Calculated properties

- hexagonal Ni3AuSn2 (P6/mmm, #191), P6/mmm ordering, 67% unlike pairs: M06-SX density of states within about 0.4 eV of the Fermi energy 0.339 states/eV per atom
- Co2Au5Si (Pbam): PBEsol+SOC density of states within about 0.4 eV of the Fermi energy 0.758 states/eV per atom, largest on-site spin moment 0.984 Bohr magnetons, maximum absolute local orbital moment 0.050 Bohr magnetons
- tetragonal Zr6Co4AgAu (I4/mmm, #139): vdW-DF-cx density of states within about 0.4 eV of the Fermi energy 1.135 states/eV per atom
- trigonal CuSn4 (P3_121, #152): r2SCAN density of states within about 0.4 eV of the Fermi energy 0.441 states/eV per atom, Hill-averaged shear modulus GH 10.70 GPa, E_Hill 30.01 GPa, second-order elastic constant C11 66.90 GPa, second-order elastic constant C12 48.61 GPa, second-order elastic constant C13 39.00 GPa
- MoWN2 (P-6m2), at 10 GPa: r²SCAN-L density of states within about 0.4 eV of the Fermi energy 0.556 states/eV per atom
- trigonal Cs2MoI3Br3 (P-3m1, #164), (0001)-plane biaxial strain: -2%: r2SCAN density of states within about 0.4 eV of the Fermi energy 0.484 states/eV per atom, spin polarization P close to the Fermi level 75.60 %, largest on-site spin moment 1.928 Bohr magnetons, strain energy per atom 3.895 meV atom⁻¹, mean in-plane stress σ∥ (positive = tensile) -0.753 GPa
- trigonal NbWIr6 (P-3m1, #164): rMS-RPBEl density of states within about 0.4 eV of the Fermi energy 0.457 states/eV per atom
- monoclinic Ba2Ca2Hg4BiSb3 (Cm, #8), in the Ba2Ca2Au4BiSb3 lattice: PBEsol density of states within about 0.4 eV of the Fermi energy 0.447 states/eV per atom
- rhombohedral Ba2SrCu3As3 (R32, #155), R32 ordering, 42% unlike pairs: TM density of states within about 0.4 eV of the Fermi energy 0.293 states/eV per atom
- Sb7GaP2As6 (Pmm2): PBEsol density of states within about 0.4 eV of the Fermi energy 0.391 states/eV per atom
- TaCoSi (P4/nmm): LDA density of states within about 0.4 eV of the Fermi energy 0.648 states/eV per atom
- rhombohedral SnZnGe2O6 (R3, #146), R3 ordering, 100% unlike pairs: GAM density of states within about 0.4 eV of the Fermi energy 0.131 states/eV per atom
- orthorhombic ordered SnZnTe0.75Se1.25 (Cmm2, #35): r²SCAN+rVV10 density of states within about 0.4 eV of the Fermi energy 0.109 states/eV per atom
- rhombohedral Mg2MnGa3 (R-3m, #166): HSE06 density of states within about 0.4 eV of the Fermi energy 0.269 states/eV per atom, largest on-site spin moment 3.708 Bohr magnetons
- trigonal BaAlAsPO8 (P3m1, #156), applied [1-100]–[0001] shear of +1.8%: PBEsol density of states within about 0.4 eV of the Fermi energy 0.530 states/eV per atom, strain energy per atom 0.383 meV atom⁻¹, shear stress τ 0.500 GPa
- orthorhombic Ag3Cu3Pt (Cmcm, #63), (100)-plane biaxial strain: +0.5%: optPBE-vdW density of states within about 0.4 eV of the Fermi energy 0.310 states/eV per atom, strain energy per atom 0.370 meV atom⁻¹, mean in-plane stress σ∥ (positive = tensile) 0.726 GPa
- orthorhombic HfBi2 (Pnma, #62): r2SCAN density of states within about 0.4 eV of the Fermi energy 0.286 states/eV per atom
- trigonal PtTiNb2S8 (P3m1, #156), at p = 4.5 GPa: optB88-vdW density of states within about 0.4 eV of the Fermi energy 0.385 states/eV per atom
- trigonal ordered GeS0.25Se1.5Te0.25 (P3m1, #156): rVV10 density of states within about 0.4 eV of the Fermi energy 0.445 states/eV per atom
- orthorhombic AgCu2GaS4 (Pmn2_1, #31), uniaxial [001] strain of -3%: PBEsol density of states within about 0.4 eV of the Fermi energy 0.654 states/eV per atom, strain energy per atom 5.269 meV atom⁻¹, uniaxial stress σ (positive in tension) -3.017 GPa
- trigonal VTi2Si3C6 (P3m1, #156): PBEsol density of states within about 0.4 eV of the Fermi energy 0.305 states/eV per atom
- tetragonal Ti5Al11 (P4mm, #99), uniaxial [110] strain of +2.4%: optB88-vdW density of states within about 0.4 eV of the Fermi energy 0.482 states/eV per atom
- hexagonal Nb5Sn3C (P6_3/mcm, #193): r2SCAN density of states within about 0.4 eV of the Fermi energy 0.563 states/eV per atom
- rhombohedral Ag5PdAl9 (R3, #146), (10-10)-plane biaxial strain: +2.4%: r²SCAN+D3(BJ)-ATM density of states within about 0.4 eV of the Fermi energy 0.267 states/eV per atom
- Sc3Hf2TaCo6 (Cmmm): HSE06 density of states within about 0.4 eV of the Fermi energy 0.334 states/eV per atom, spin polarization P close to the Fermi level 53.64 %, largest on-site spin moment 1.600 Bohr magnetons
- triclinic Cu3P2O8 (P-1, #2): LDA (remark: not the ground state) density of states within about 0.4 eV of the Fermi energy 0.394 states/eV per atom, spin polarization P close to the Fermi level -8.04 %, largest on-site spin moment 0.465 Bohr magnetons; vs measured: ordered moment = 0.68 μB (for Cu)
- orthorhombic Zr3Ni4Ge4 (Immm, #71), applied [100]–[010] shear of +1.5%: SCAN+rVV10 density of states within about 0.4 eV of the Fermi energy 0.402 states/eV per atom
- Si5Se6 (C2/m): r2SCAN density of states within about 0.4 eV of the Fermi energy 0.325 states/eV per atom
- wurtz-kesterite Ag2FeSiS4, udud magnetic order: AM05 density of states within about 0.4 eV of the Fermi energy 0.354 states/eV per atom, largest on-site spin moment 3.218 Bohr magnetons, energy relative to the FM-initialized state -4.401 meV per Fe atom
- rhombohedral PuPt5 (R3m, #160): PBEsol+SOC density of states within about 0.4 eV of the Fermi energy 1.497 states/eV per atom, largest on-site spin moment 4.041 Bohr magnetons, maximum absolute local orbital moment 3.099 Bohr magnetons
- orthorhombic Ta5NbMo6 (Immm, #71), (100)-plane biaxial strain: -1.5%: r2SCAN density of states within about 0.4 eV of the Fermi energy 0.692 states/eV per atom, strain energy per atom 7.819 meV atom⁻¹, mean in-plane stress σ∥ (positive = tensile) -5.234 GPa
- triclinic Ag3AuSb4Te4 (P-1, #2), P-1 ordering, 50% unlike pairs: optB88-vdW density of states within about 0.4 eV of the Fermi energy 0.297 states/eV per atom